hexagonal TaZrCN (space group P6$_{3}$mc, hexagonal) | HSE06 hybrid DFT | formation enthalpy -1.15 eV atom⁻¹
trigonal TaSi$_{4}$C$_{4}$Sn (space group P3m1, trigonal) | DFT (PBEsol) | density of states N(E) averaged over approximately E$_{F}$ ± 0.2 eV 0.390 states/eV per atom
rhombohedral Mg$_{2}$Hg$_{3}$OTe$_{4}$ (space group R3m, rhombohedral) | HSE06 hybrid DFT | calculated bandgap energy 0.00 eV
tetragonal LaZrTaO$_{6}$ (space group P4$_{2}$nm, tetragonal) | DFT (PBEsol) (remark: without LO-TO splitting) | highest Γ-point phonon frequency 799 cm^-1
cubic YZn$_{4}$Ag (space group F$\bar{4}$3m, cubic) | vdW-DF3-opt1 | density of states N(E) averaged over approximately E$_{F}$ ± 0.2 eV 0.521 states/eV per atom
15R-SiC (space group R3m, rhombohedral), at a pressure of 15 GPa | r2SCAN+D3(BJ)-ATM | average high-frequency dielectric constant 6.479 | n$_{∞}$ (orientational average) 2.545 | birefringence n$_{∥}$ − n$_{⊥}$ relative to the optic axis 0.045 [lab value: SiC (15-layer polytype, R3m): size of the birefringence = 0.0474 (doped, at 584 nm, interference fringes in a prism); SiC (15R, R3m) at ambient pressure: electronic permittivity = 6.52 (in the basal plane, 300 K), refractive index = 2.65 (in the basal plane)]
trigonal InAl$_{3}$N$_{4}$ (space group P3m1, trigonal), biaxial ε$_{∥}$ = +1.6%, (0001) plane | PBEsol on HSE06 bands + SOC | electron mobility (directional average, 300 K) 536.1 cm²/(V s) | average electron mobility μ$_{e}$ parallel to the strain plane at 300 K 581.5 cm²/(V s) | cross-plane electron mobility (normal to the strained plane, 300 K) 445.4 cm²/(V s) | Tr(μ$_{h}$)/3 at T = 300 K 23.51 cm²/(V s) | in-plane averaged hole mobility μ$_{h}$ (strained plane, T = 300 K) 35.25 cm²/(V s) | hole mobility perpendicular to the strained plane at 300 K 0.027 cm²/(V s)
Nb2V2C3 (space group R3m) | DFT (PBEsol) | softest optical mode frequency at q = 0 (negative if unstable) 80.00 cm^-1 | ab-plane electron-phonon resistivity at 300 K 55.45 μΩ cm | phonon contribution to the c-axis resistivity at 300 K 82.53 μΩ cm | electron-phonon coupling parameter 0.635 | mean free path l$_{e}$ of conduction electrons at 300 K 3.133 nm